Computed values

Zn₂Pd₃O₈ (C2/m, monoclinic)
functional: r²SCAN
band gap pressure coefficient: 13.7 meV/GPa
computed volumetric deformation potential of the energy gap: -1.95 eV
computed V(∂Eg^dir/∂V): -1.62 eV
inverse volume compressibility: 142 GPa

La₂CuPtO₆ (P2₁/m, monoclinic)
functional: r²SCAN
band gap pressure coefficient: 3.2 meV/GPa
computed volumetric deformation potential of the energy gap: -0.51 eV
volume dependence of the magnetic moment, ∂ln m/∂ln V: 0.35
inverse volume compressibility: 157 GPa

NaZnAs (P4/nmm, tetragonal)
functional: r²SCAN
band gap pressure coefficient: 33.2 meV/GPa
computed volumetric deformation potential of the energy gap: -1.43 eV
computed V(∂Eg^dir/∂V): -1.43 eV
inverse volume compressibility: 43.0 GPa

Gd₂HfO₅ (Pnma, orthorhombic)
functional: r²SCAN
band gap pressure coefficient: 12.6 meV/GPa
computed volumetric deformation potential of the energy gap: -1.62 eV
computed V(∂Eg^dir/∂V): -1.42 eV
volume dependence of the magnetic moment, ∂ln m/∂ln V: 0.02
inverse volume compressibility: 129 GPa

Cs₂RbAlSb₂ (Ibam, orthorhombic)
functional: r2SCAN+rVV10
band gap pressure coefficient: 246 meV/GPa
computed volumetric deformation potential of the energy gap: -3.35 eV
computed V(∂Eg^dir/∂V): -3.36 eV
inverse volume compressibility: 13.6 GPa

ordered BaZr₀.₅Ti₀.₅O₃ (Fm-3m, cubic)
functional: r²SCAN
band gap pressure coefficient: 17.7 meV/GPa
computed volumetric deformation potential of the energy gap: -3.04 eV
computed V(∂Eg^dir/∂V): -3.04 eV
inverse volume compressibility: 172 GPa

rhombohedral Ba₂BiSbO₆
functional: r²SCAN
band gap pressure coefficient: 18.4 meV/GPa
computed volumetric deformation potential of the energy gap: -2.43 eV
computed V(∂Eg^dir/∂V): -3.73 eV
inverse volume compressibility: 132 GPa

lithium dysprosium double tungstate (P2/c, monoclinic)
functional: r²SCAN
remark: 4f levels left out
band gap pressure coefficient: 1.2 meV/GPa
computed volumetric deformation potential of the energy gap: -0.09 eV
computed V(∂Eg^dir/∂V): 0.13 eV
inverse volume compressibility: 80.1 GPa

C₆H₂Cl₃OTl (C2/c, monoclinic)
functional: r2SCAN+rVV10
band gap pressure coefficient: -117 meV/GPa
computed volumetric deformation potential of the energy gap: 1.69 eV
computed V(∂Eg^dir/∂V): 0.73 eV
inverse volume compressibility: 14.4 GPa

CaRuO4 (I41/amd)
functional: r²SCAN
band gap pressure coefficient: -10.7 meV/GPa
computed volumetric deformation potential of the energy gap: 0.81 eV
computed V(∂Eg^dir/∂V): 0.32 eV
volume dependence of the magnetic moment, ∂ln m/∂ln V: 0.08
inverse volume compressibility: 75.9 GPa

LiTaOsSn (F-43m, cubic)
functional: r²SCAN
band gap pressure coefficient: -2.8 meV/GPa
computed volumetric deformation potential of the energy gap: 0.52 eV
computed V(∂Eg^dir/∂V): -1.25 eV
inverse volume compressibility: 188 GPa

Bi₄Nb₂O₁₁ (P-1, triclinic)
functional: r²SCAN
band gap pressure coefficient: -69.9 meV/GPa
computed volumetric deformation potential of the energy gap: 5.01 eV
computed V(∂Eg^dir/∂V): 5.04 eV
inverse volume compressibility: 71.7 GPa

Sr3Mn2O6 (R-3c)
functional: r2SCAN+U
band gap pressure coefficient: 1.1 meV/GPa
computed volumetric deformation potential of the energy gap: -0.13 eV
computed V(∂Eg^dir/∂V): 3.81 eV
volume dependence of the magnetic moment, ∂ln m/∂ln V: 0.26
inverse volume compressibility: 121 GPa

Ba₂(C₃O₃N₃)(OCN) (P-1, triclinic)
functional: r²SCAN
band gap pressure coefficient: -16.9 meV/GPa
computed volumetric deformation potential of the energy gap: 0.72 eV
computed V(∂Eg^dir/∂V): 0.69 eV
inverse volume compressibility: 42.8 GPa

α-quartz-type boron phosphate
functional: r²SCAN
band gap pressure coefficient: 63.9 meV/GPa
computed volumetric deformation potential of the energy gap: -6.04 eV
computed V(∂Eg^dir/∂V): -5.78 eV
inverse volume compressibility: 94.6 GPa
expt.: BPO4 (I-4): bulk modulus 56 GPa (powder, high-pressure X-ray diffraction)

C₁₂H₁₂CdI₂N₆ (P-1, triclinic)
functional: r2SCAN+rVV10
band gap pressure coefficient: -237 meV/GPa
computed volumetric deformation potential of the energy gap: 3.17 eV
computed V(∂Eg^dir/∂V): 3.17 eV
inverse volume compressibility: 13.4 GPa

C₆H₄BrHgNO₂ (C2/c, monoclinic)
functional: r2SCAN+rVV10
band gap pressure coefficient: 73.0 meV/GPa
computed volumetric deformation potential of the energy gap: -1.06 eV
computed V(∂Eg^dir/∂V): -1.26 eV
inverse volume compressibility: 14.6 GPa

PdSiSeS2 (C2/m)
functional: r2SCAN+rVV10
band gap pressure coefficient: -63.4 meV/GPa
computed volumetric deformation potential of the energy gap: 1.45 eV
computed V(∂Eg^dir/∂V): 0.98 eV
inverse volume compressibility: 22.8 GPa

C4H8B8N2 (C2/c)
functional: r2SCAN+rVV10
band gap pressure coefficient: -127 meV/GPa
computed volumetric deformation potential of the energy gap: 1.22 eV
computed V(∂Eg^dir/∂V): 1.56 eV
inverse volume compressibility: 9.6 GPa

C₂H₇BaO₈P (P2₁/c, monoclinic)
functional: r2SCAN+rVV10
band gap pressure coefficient: -14.7 meV/GPa
computed volumetric deformation potential of the energy gap: 0.43 eV
inverse volume compressibility: 29.5 GPa

AgPt₂S₃ (P-3m1, trigonal)
functional: r²SCAN
band gap pressure coefficient: -36.4 meV/GPa
computed volumetric deformation potential of the energy gap: 2.42 eV
computed V(∂Eg^dir/∂V): 2.34 eV
inverse volume compressibility: 66.3 GPa

Cu2CoB2O6 (P21/c)
functional: r2SCAN+U
band gap pressure coefficient: -27.0 meV/GPa
computed volumetric deformation potential of the energy gap: 2.42 eV
computed V(∂Eg^dir/∂V): 2.27 eV
volume dependence of the magnetic moment, ∂ln m/∂ln V: 0.03
inverse volume compressibility: 89.6 GPa